CuPt-ordered Ga0.5Al0.5As (space group R3m), uniaxial [0001] strain of +3.6% by PET-OMAD-S (machine-learned potential) (remark: without LO-TO splitting) => highest optical phonon frequency at Γ 342 cm-1
Al2Ni (space group P-3m1) by revPBE (remark: without LO-TO splitting) => highest optical phonon frequency at Γ 358 cm-1
zinc-blende SiGe (space group F-43m), -0.5% biaxial strain in the (001) plane by LDA (remark: without LO-TO splitting) => highest optical phonon frequency at Γ 415 cm-1 [observed: Si0.5Ge0.5 (diamond-type random alloy, Fd-3m): highest zone-centre phonon = 490 cm⁻¹ (film, 300 K, Raman scattering)]
Cd4HgS5 (space group R3m) by PET-OMat-S (machine-learned potential) (remark: without LO-TO splitting) => highest optical phonon frequency at Γ 280 cm-1
Rb3As5O9 (space group P31m) by PBEsol (remark: without LO-TO splitting) => highest optical phonon frequency at Γ 829 cm-1
Sn2Si (space group P3m1) by LDA (remark: without LO-TO splitting) => highest optical phonon frequency at Γ 332 cm-1
Ba2LaNbO6 (space group C2/m), (001) in-plane biaxial strain of -2.4% by PBEsol (remark: without LO-TO splitting) => highest optical phonon frequency at Γ 765 cm-1
alpha-CsPbI3 (space group Pm-3m), at 1 GPa by PET-OMAD-S+D3(BJ) (machine-learned potential) (remark: without LO-TO splitting) => highest optical phonon frequency at Γ 118 cm-1
VMn2 (space group P63/mmc) by SevenNet-l3i5 (machine-learned potential) (remark: without LO-TO splitting) => highest optical phonon frequency at Γ 417 cm-1
B1 lead monoselenide, (111) in-plane biaxial strain of +1% by PBEsol (remark: without LO-TO splitting) => highest optical phonon frequency at Γ 55 cm-1 [observed: unstrained PbSe (Fm-3m): zone-centre TO phonon = 44 cm⁻¹ (300 K)]
CoPt3Si4 (space group I4mm) by MACE-MPA-0 (machine-learned potential) (remark: without LO-TO splitting) => highest optical phonon frequency at Γ 365 cm-1
ordered CdSe0.5Te0.5 (space group P3m1), (0001) in-plane biaxial strain of -0.8% by PBE+D3 (remark: without LO-TO splitting) => highest optical phonon frequency at Γ 178 cm-1
rocksalt caesium fluoride, (001) in-plane biaxial strain of +3% by PBEsol (remark: without LO-TO splitting) => highest optical phonon frequency at Γ 135 cm-1 [observed: CsF (Fm-3m): highest zone-centre phonon = 127 cm⁻¹ (film, far-infrared transmission)]
Cd5ZnS5Se (space group P31m) by Stillinger-Weber (force field) (remark: without LO-TO splitting) => highest optical phonon frequency at Γ 418 cm-1
dimanganese silicate (space group Fd-3m) by rigid-ion Morse (force field) (remark: not the ground state; without LO-TO splitting) => highest optical phonon frequency at Γ 858 cm-1
Ba2PbHfO6 (space group Fm-3m), constrained to the Ba2PbTiO6 lattice by r²SCAN (remark: without LO-TO splitting) => highest optical phonon frequency at Γ 844 cm-1